In the lab, ReO3 (Pm-3m) shows a volume of 13.02 Å³/atom (diffraction).
Task: estimate the r2SCAN result for cubic rhenium trioxide (space group Pm3̄m, no. 221).
Answer: V/N 13.1 Å3/atom

Q: What does r2SCAN give for Li₂BeP₂ (space group P4̄2₁m, no. 113)?
A: The V/N is 14.2 Å3/atom.

Task: estimate the r2SCAN result for Ba₂TeClF₂ (space group Cmmm, no. 65).
Answer: V/N 30.1 Å3/atom

Task: estimate the r²SCAN+U result for CeCu₃Cr₄O₁₂ (space group Im3̄, no. 204).
Answer: V/N 9.7 Å3/atom

Q: What does r2SCAN give for LiB (space group R-3m)?
A: The V/N is 8.9 Å3/atom.

Task: estimate the HSEsol result for Rb₂CuInCl₆ (space group Fm3̄m, no. 225).
Answer: V/N 25.2 Å3/atom

Task: estimate the r2SCAN result for NiGa₂ (space group Fm3̄m, no. 225) (no spin).
Answer: V/N 14.8 Å3/atom

In experiments on MgF2 (P42/mnm), the volume is 10.87 Å³/atom (diffraction).
Q: What does rev-vdW-DF2 give for magnesium fluoride (MgF₂) (space group P4₂/nmc, no. 137)?
A: The V/N is 10.8 Å3/atom.

In experiments on BaAg2SnSe4 (I222), the volume is 27.81 Å³/atom (298 K, diffraction).
Q: What does r²SCAN+rVV10 give for BaAg2SnSe4 (space group I222)?
A: The V/N is 27.8 Å3/atom.

Q: What does PBE give for Li₂Fe₅F₁₂ (space group C2/m, no. 12)?
A: The V/N is 11.8 Å3/atom.

Task: estimate the r2SCAN result for NaGe₂N₃ (space group Imm2, no. 44).
Answer: V/N 12.2 Å3/atom

Q: What does PBE give for NiMnFe2O6 (space group R3)?
A: The V/N is 9.8 Å3/atom.

When K2NaGaP2 (Ibam) is measured, the volume is 25.56 Å³/atom (diffraction).
Q: What does rev-vdW-DF2 give for K₂NaGaP₂ (space group Ibam, no. 72)?
A: The V/N is 25.2 Å3/atom.

Q: What does r²SCAN+rVV10 give for Mn₂NiSn (space group F4̄3m, no. 216)?
A: The V/N is 14.6 Å3/atom.

Q: What does PBE give for BaPdSe₂ (space group I4̄2d, no. 122)?
A: The V/N is 26.4 Å3/atom.

Q: What does r2SCAN give for TiTaC2 (space group I41/amd)?
A: The V/N is 10.7 Å3/atom.

Q: What does HSE06 give for NaAgP₂S₆ (space group P1, no. 1)?
A: The V/N is 23.8 Å3/atom.

As measured, LiCN (Pnma) has a volume of 17.69 Å³/atom (diffraction).
Task: estimate the r2SCAN result for lithium cyanide (LiCN) (space group R3m, no. 160).
Answer: V/N 12.3 Å3/atom

Task: estimate the r2SCAN result for spinel CuInSnS₄ (space group Imma, no. 74).
Answer: V/N 20.8 Å3/atom

Q: What does r2SCAN give for Na₂Ag₂O₃ (space group Pmma, no. 51)?
A: The V/N is 15.1 Å3/atom.

When RbNa2BO3 (Pmmn) is measured, the volume is 13.81 Å³/atom (diffraction).
Q: What does r²SCAN+rVV10 give for RbNa2BO3 (space group Pmmn)?
A: The V/N is 14.7 Å3/atom.

As measured, LaN (Fm-3m) has a volume of 18.62 Å³/atom (diffraction).
Task: estimate the PBE result for wurtzite LaN (space group P63mc).
Answer: V/N 22.1 Å3/atom

Task: estimate the r²SCAN+U result for Ag₃MnV₂O₈ (space group C2/m, no. 12).
Answer: V/N 12.8 Å3/atom

Task: estimate the r²SCAN+D4 result for carbon oxysulfide (COS) (space group R3m, no. 160).
Answer: V/N 21.0 Å3/atom

Task: estimate the r2SCAN result for NaFeCoAs₂ (space group Pmmn, no. 59).
Answer: V/N 18.8 Å3/atom

Q: What does r2SCAN give for LaW₂Si₂C (space group P4/mmm, no. 123)?
A: The V/N is 16.4 Å3/atom.

Q: What does r²SCAN+rVV10 give for W₂O₃Cl₄ (space group C2/m, no. 12)?
A: The V/N is 19.9 Å3/atom.

Q: What does r2SCAN give for Mn₄SbTe₃ (space group P6₃/mmc, no. 194)?
A: The V/N is 23.6 Å3/atom.

Q: What does r2SCAN give for Fe₅CoPd₂ (space group R3̄m, no. 166)?
A: The V/N is 12.9 Å3/atom.

In the lab, MoO3 (Pnma) shows a volume of 12.69 Å³/atom (diffraction).
Q: What does r²SCAN+U give for MoO3-II (space group P21/m)?
A: The V/N is 13.0 Å3/atom.

Task: estimate the r²SCAN+U result for ordered Sr₀.₅Ca₀.₅MoO₃ (space group P2₁/m, no. 11).
Answer: V/N 12.5 Å3/atom

Experimentally, K2Au2SnS4 (P-1) has a volume of 26.85 Å³/atom (diffraction).
Task: estimate the r²SCAN+rVV10 result for K2Au2SnS4 (space group P-1).
Answer: V/N 26.4 Å3/atom